Simulation summary

crystal  space group  theory  result  experimental value
Sc4Ga3AlN8  P-4  DFT-PBE  density 4.206 g cm⁻³; mean nearest-neighbor separation 2.002 Å; a 4.709 Å; cell parameter along the c axis 9.399 Å; mean distance between the scandium site and the 4 closest atoms 2.098 Å  -
Al2GaBP4  Pm, monoclinic  DFT-PBE  density 2.921 g cm⁻³; mean nearest-neighbor separation 2.189 Å; a 6.126 Å; unit-cell parameter b 3.685 Å; cell parameter along the c axis 6.506 Å; angle β between the conventional lattice vectors a and c 90.03 degrees  -
Sn3CuIn2  P63/mmc, hexagonal  DFT (r2SCAN)  density 7.072 g cm⁻³; mean nearest-neighbor separation 2.835 Å; a 4.392 Å; cell parameter along the c axis 18.25 Å; mean distance between the indium site and the 8 closest atoms 3.103 Å  -
Sn2Ge5Pb  R3m  DFT (r2SCAN)  density 5.979 g cm⁻³; mean nearest-neighbor separation 2.590 Å; a 4.258 Å; cell parameter along the c axis 42.87 Å; mean distance between the lead site and the 4 closest atoms 2.791 Å  -
hexagonal close-packed metallic lead  -  DFT-PBEsol  density 11.51 g cm⁻³; mean nearest-neighbor separation 3.440 Å; a 3.440 Å; cell parameter along the c axis 5.834 Å; mean distance between the lead site and the 12 closest atoms 3.485 Å  a = 3.48, c = 5.59 Å (diffraction); Pb (Fm-3m): density = 11350 kg/m³ (293 K)
ordered Sn0.25Ge0.75O2  C2/m, monoclinic  DFT (LDA)  density 6.531 g cm⁻³; mean nearest-neighbor separation 1.895 Å; a 8.886 Å; unit-cell parameter b 5.927 Å; cell parameter along the c axis 4.487 Å; angle β between the conventional lattice vectors a and c 90.78 degrees  -
Sn2GePb7  Imm2, orthorhombic  DFT (r2SCAN)  density 7.584 g cm⁻³; mean nearest-neighbor separation 2.902 Å; a 4.732 Å; unit-cell parameter b 4.768 Å; cell parameter along the c axis 34.16 Å; mean distance between the lead site and the 4 closest atoms 2.962 Å  -
Hf2Zr3Pb  P-6m2  DFT-PBEsol  density 10.22 g cm⁻³; mean nearest-neighbor separation 3.105 Å; a 3.231 Å; cell parameter along the c axis 15.05 Å; mean distance between the lead site and the 12 closest atoms 3.201 Å  -
WRbO3  Pm-3m, cubic  DFT (r2SCAN)  density 8.433 g cm⁻³; mean nearest-neighbor separation 2.148 Å; a 3.968 Å; mean distance between the rubidium site and the 12 closest atoms 2.806 Å  -
WPtS2Se2  P3m1  rev-vdW-DF2  density 8.221 g cm⁻³; mean nearest-neighbor separation 2.459 Å; a 3.472 Å; cell parameter along the c axis 11.63 Å; mean distance between the tungsten site and the 6 closest atoms 2.519 Å  -
ZrMg  P-6m2, hexagonal  DFT-PBE  density 4.295 g cm⁻³; mean nearest-neighbor separation 3.055 Å; a 3.055 Å; cell parameter along the c axis 5.524 Å; mean distance between the magnesium site and the 12 closest atoms 3.166 Å  -
B20 manganese monosilicide  -  DFT-PBE  density 5.984 g cm⁻³; mean nearest-neighbor separation 2.279 Å; a 4.517 Å; mean distance between the silicon site and the 13 closest atoms 2.594 Å  density = 5.9 g/cm³ (given as specific gravity), a = 4.6 Å (cubic B20)